When cubic Laves phase ThRu2 is calculated with MACE-MPA-0 (machine-learned potential), the formation energy is -0.32 eV per atom. Experimentally, it has a formation enthalpy of -86.69 kJ/mol (high-temperature direct synthesis calorimetry).
When HfMoSe4 (space group P2/m) is calculated with DFT-LDA, the density of states within about 0.2 eV of the Fermi level is 0.597 states/eV per atom.
We ran PET-OMAD-S (machine-learned potential) on InGaBAs3 (space group P3m1) and found that its volume is 21.2 Å³ per atom.
We ran GGA-PBEsol on kappa-Fe3AlC (space group Pm-3m, No. 221) and found that its formation energy is -0.20 eV per atom.